crystal  symmetry  case  functional  remark  result  experimental value
tetragonal Sc2InAlN4 (scandium indium aluminum nitride)  P4mm  Pb_{Sc} (site 2 of 2), 1 in 8  AM05  doubtful  net spin magnetisation per cell 0.356 μB; largest single-site spin moment (m_max) 0.078 μB  -
Ni2CuAl  I4/mmm  (100) surface, 9.3 Å film  GGA-PBEsol  -  surface energy σ 2.29 J/m²  -
tetragonal Sr2GaNbO6 (strontium gallium niobium oxide)  I4/m  -  HSE06  -  calculated bandgap energy 4.96 eV  band gap = 3.8 eV (powder, diffuse reflectance)
hexagonal intermetallic MoNi2  P6/mmm  -  EAM (force field)  without LO-TO splitting  highest-frequency Γ mode without LO–TO splitting 259 1/cm  -
trigonal chromium selenide bromide  P3m1  sheet, 2 layers  HSEsol  doubtful  ionization potential (IP) 5.88 eV  -
orthorhombic In4AlAsSb4  Imm2  (100) surface, 9.0 Å film  vdW-DF  -  calculated minimum direct band gap 0.759 eV  -
alpha-rubidium telluride  Pnma  (010) surface, 11.0 Å film  r²SCAN  -  surface energy σ 0.23 J/m²  -
NaLiS2  I-4m2  -  optB88-vdW  -  formation energy referenced to the I4/mmm phases of LiS and NaS 46.78 meV/atom  -
tetragonal LaCu2GeSi  I4mm  Cu_{Si}×, 25-atom cell  vdW-DF3-opt2  -  mean density of states in a window of roughly ±0.4 eV centred on EF 0.352 states/eV per atom  -
Nb3MoRu  C2/c  W substituting for Mo, 1 in 6  r²SCAN  -  ΔE_sub 0.31 eV  -
monoclinic Zr7C3N4  C2/m  B_{N} (site 1 of 2), 1 in 12  GGA-PBEsol  -  mean density of states in a window of roughly ±0.4 eV centred on EF 0.249 states/eV per atom  -
AgBr3  R-3m  -  HSE06  -  calculated minimum direct band gap 1.246 eV  -
rhombohedral TlAsTe2  R3m  As_{Te}× (site 1 of 2), 28-atom cell, from the pure elements  TM  doubtful: it includes the strain energy of another functional's geometry  energy of formation 0.84 eV  -
δ-molybdenum mononitride  P6_3mc  -  HSEsol  -  mean density of states in a window of roughly ±0.4 eV centred on EF 0.262 states/eV per atom  -
trigonal TlGeVCl6  P312  -  GGA-PBEsol  -  largest single-site spin moment (m_max) 1.857 μB  -
MAX-phase Zr2InN  -  Si_{In}, 1 in 8  SG4  -  mean density of states in a window of roughly ±0.4 eV centred on EF 0.401 states/eV per atom  -
monoclinic intermetallic Co2PtNi8  C2/m  (100) surface, 6.1 Å film  GGA-PBEsol  -  net magnetization 0.89 μ_B/atom  -
rhombohedral ZnMn2SnO6 (zinc manganese tin oxide)  R3  -  HISS  doubtful  calculated widest gap in the density of states around EF 1.662 eV  -
trigonal intermetallic Sc3Pt2  P-3m1  (10-10) surface, 15.7 Å film  r2SCAN+rVV10  -  work function 3.90 eV  -
monoclinic KNaLi2Ti2Cr2Se8  C2/m  -  WC  -  mean density of states in a window of roughly ±0.4 eV centred on EF 0.390 states/eV per atom; spin polarization around the Fermi energy 90.86 %; largest single-site spin moment (m_max) 3.362 μB  -
monoclinic intermetallic Pd6Cu6In2Sn  C2/m  -  SOGGA  -  mean density of states in a window of roughly ±0.4 eV centred on EF 0.395 states/eV per atom  -
Ca3Y3AgS8  R-3m  neutral Ag interstitial, 30-atom cell, from the pure elements  LDA  doubtful: it includes the strain energy of another functional's geometry  energy of formation -0.25 eV  -
monoclinic AlB3P3As  Pm  Se_{As}, 1 in 8  PET-OMAD-S (machine-learned potential)  -  ΔE_sub 0.16 eV  -
V5Pd  Cmmm  -  MACE-MPA-0 (machine-learned potential)  -  formation enthalpy -0.09 eV per atom  -
chalcopyrite CuBSe2  -  -  DD-r2SCANH  -  calculated widest gap in the density of states around EF 2.414 eV; calculated HOMO-LUMO energy gap ΔEHL 2.414 eV  -
ScZrIrAg  F-43m  neutral Zr vacancy, 32-atom cell  MS-PBEl  -  mean density of states in a window of roughly ±0.4 eV centred on EF 0.711 states/eV per atom  -
CdI2-type tin diselenide  -  B_{Sn}, 1 in 9  PBEsol+D3(BJ)  doubtful: it includes the strain energy of another functional's geometry  ΔE_sub 2.49 eV  -
Heusler Co2MnGa  Fm-3m  -  WC  -  net magnetization 1.02 μ_B/atom  saturation moment per atom = 1.012 μB (L21 full Heusler (Cu2MnAl type), magnetometry)
tetragonal intermetallic ZrIrGa5  P4/mmm  Li_{Ga} (12-fold site), 1 in 20  GGA-PBEsol  doubtful  ΔE_sub -0.33 eV  -
rhombohedral KCrSeTe  R3m  V_{Cr}×, 28-atom cell  HSE06  doubtful: the moment doesn't fit the electron count, so bands are partly filled on this k-mesh  calculated widest gap in the density of states around EF 0.668 eV; calculated HOMO-LUMO energy gap ΔEHL 0.000 eV; net spin magnetisation per cell 16 μB; largest single-site spin moment (m_max) 3.274 μB  -
triclinic intermetallic MoCuAl10  P-1  Cu_{Al}× (next to 10 Al, 1 Cu and 1 Mo), 36-atom cell  LDA  -  mean density of states in a window of roughly ±0.4 eV centred on EF 0.470 states/eV per atom  -
intermetallic NbW2Mo  -  (010) film, about 9 Å thick (on the ordered crystal's own axes), with Ta for the outermost Mo  GGA-PBEsol  -  work function 4.79 eV  -